DFT results

OFR2 run on CrV2Si6 (space group C222), +2% (100) biaxial strain finished: electronic DOS in a window of about ±0.2 eV centered on the Fermi energy = 0.605 states/eV per atom
BLYP+D3 run on LuAgS2 (space group I41md), at 6 GPa (remark: doubtful) finished: calculated minimum direct band gap = 2.338 eV
PET-OMat-S (machine-learned potential) run on GeSe (space group P6_3/mmc), under an applied pressure of 1 GPa finished: average volume per atom = 22.9 Å³/atom; vs experiment: GeSe (Pnma) at ambient pressure: volume 22.57 Å³/atom (diffraction)
rVV10 run on Ti4Se6TeS (space group P1) finished: calculated energy gap = 0.00 eV
DFT (PBEsol) run on Cu2Pd3Mg (space group P-3m1), (10-10) plane strained biaxially by +4.5%, remaining dimensions unchanged finished: electronic DOS in a window of about ±0.2 eV centered on the Fermi energy = 0.228 states/eV per atom, strain-induced change in total energy = 52.76 meV per atom, half-trace of the in-plane stress tensor (compression negative) = 12.30 GPa
PBEsol+SOC run on AgMn2Sc3 (space group P4/mmm) finished: net magnetization = 0.52 μB/atom
DFT (r2SCAN) run on NbK2Br4I2 (space group I4/mmm) finished: electronic DOS in a window of about ±0.2 eV centered on the Fermi energy = 0.984 states/eV per atom
DFT (r2SCAN) run on Hf3ZrO8 (space group I-42m), +1% biaxial strain in the (001) plane (remark: doubtful) finished: hole effective mass (harmonic mean over directions) = 1.544 m0
sX-LDA run on Al2SrBaF10 (space group C2) finished: calculated energy gap = 9.17 eV
DFT (r2SCAN) run on UNaO4 (space group R-3m), +3.6% (0001) biaxial strain (remark: without LO-TO splitting) finished: highest Γ-point phonon frequency = 783 cm-1
rVV10 run on C2H2N6O4 (space group P2_1/c), under an applied pressure of 3 GPa finished: average volume per atom = 9.7 Å³/atom; vs experiment: C2H2N6O4 (P21/c) at ambient pressure: volume 11.47 Å³/atom (293 K, diffraction)
DFT (PBEsol) run on Al2Co2AuFeTi2 (space group P-4m2), -0.75% (001) biaxial strain finished: average volume per atom = 12.9 Å³/atom
OFR2 run on SrIrIn (space group Pnma) finished: average volume per atom = 23.3 Å³/atom
hybrid DFT (HSE06) run on LiSeAsS (space group Cm), -1% (100) biaxial strain finished: calculated minimum direct band gap = 0.879 eV, median optical transition energy E_med = 1.641 eV
TPSS run on MnSrSb2 (space group P4/nmm), (001) plane strained biaxially by +1.5%, remaining dimensions unchanged finished: net magnetization = 0.00 μB/atom
CHGNet 0.3.0 (machine-learned potential) run on GaPdY (space group P-62m), -1.6% (0001) biaxial strain finished: average volume per atom = 20.0 Å³/atom
SevenNet-0 (machine-learned potential) run on FeMn5 (space group Amm2) finished: formation energy = -0.03 eV atom⁻¹
DFT-LDA run on AlTlMgTe4 (space group I-4) (remark: without LO-TO splitting) finished: highest Γ-point phonon frequency = 328 cm-1
DFT (r2SCAN) run on Be4CsAs3 (space group P4/mmm) finished: average volume per atom = 18.9 Å³/atom
DFT (PBEsol) run on Cu4SnSb (space group P4mm) finished: theoretical density = 8.790 g/cc, average nearest-neighbour interatomic distance = 2.566 Å, a-axis length = 3.896 Å, length of lattice vector c = 6.157 Å, mean first-shell distance ⟨R⟩ for the Cu site = 2.662 Å
GW (G0W0 from r²SCAN) run on NaYBaSe3 (space group Cmcm) finished: calculated energy gap = 2.82 eV
DFT (r2SCAN) run on SnZnCl6 (space group P312) finished: arithmetic mean of the Voigt and Reuss shear moduli = 18.75 GPa, Hill-averaged Young's modulus = 49.05 GPa, C11 = 68.15 GPa, C12 = 29.19 GPa, C13 = 27.14 GPa
DFT (PBEsol) run on Au3W (space group P6_3/mmc) finished: average volume per atom = 16.7 Å³/atom
optB88-vdW run on TlLaSe2 (space group R-3m) finished: C13 = 27.24 GPa, C33 = 56.72 GPa, C44 = 24.60 GPa, isotropic Poisson ratio (VRH) = 0.272, longitudinal sound velocity v_l (polycrystalline) = 3.236 km/s, transverse sound velocity v_t of the polycrystalline aggregate = 1.812 km/s
PET-OMat-S (machine-learned potential) run on MnIr5Hf2 (space group Amm2) (remark: without LO-TO splitting) finished: highest Γ-point phonon frequency = 230 cm-1
DFT (PBEsol) run on HfSiO4 (space group Cmmm) finished: hole effective mass (harmonic mean over directions) = 1.646 m0
DFT (PBEsol) run on Ni14CoMn (space group Amm2), uniaxially strained by -3.6% along [010], zero transverse strain finished: net magnetization = 0.80 μB/atom
DFT (r2SCAN) run on Zn2Co3B2 (space group Cmmm) (remark: doubtful) finished: min. optical phonon freq. at Γ (imag. as negative) = 117.4 cm-1
HSE06+D3 run on WS2 (space group P-6m2), +1.5% (0001) biaxial strain finished: calculated minimum direct band gap = 2.131 eV, hole effective mass (harmonic mean over directions) = 0.647 m0, strain-induced change in total energy = 7.608 meV per atom, half-trace of the in-plane stress tensor (compression negative) = 4.452 GPa; vs experiment: WS2 (single layer, P63/mmc): hole mass 0.39 m_e (monolayer, film, 300 K, parabolic fit of ARPES bands); unstrained WS2 (P63/mmc): smallest direct gap 2.0 eV (300 K, A exciton transition energy, exciton binding not added)
PET-OMAD-S (machine-learned potential) run on YMg4Se5 (space group I4/mmm) finished: compression modulus = 60 GPa
hybrid DFT (HSE06) run on Cu6PtCo (space group P-6m2) finished: average volume per atom = 12.6 Å³/atom
DFT (PBEsol) run on NiCs2BrCl5 (space group I4mm), +1.2% (001) biaxial strain (remark: doubtful) finished: electron effective mass m* = 0.97 m0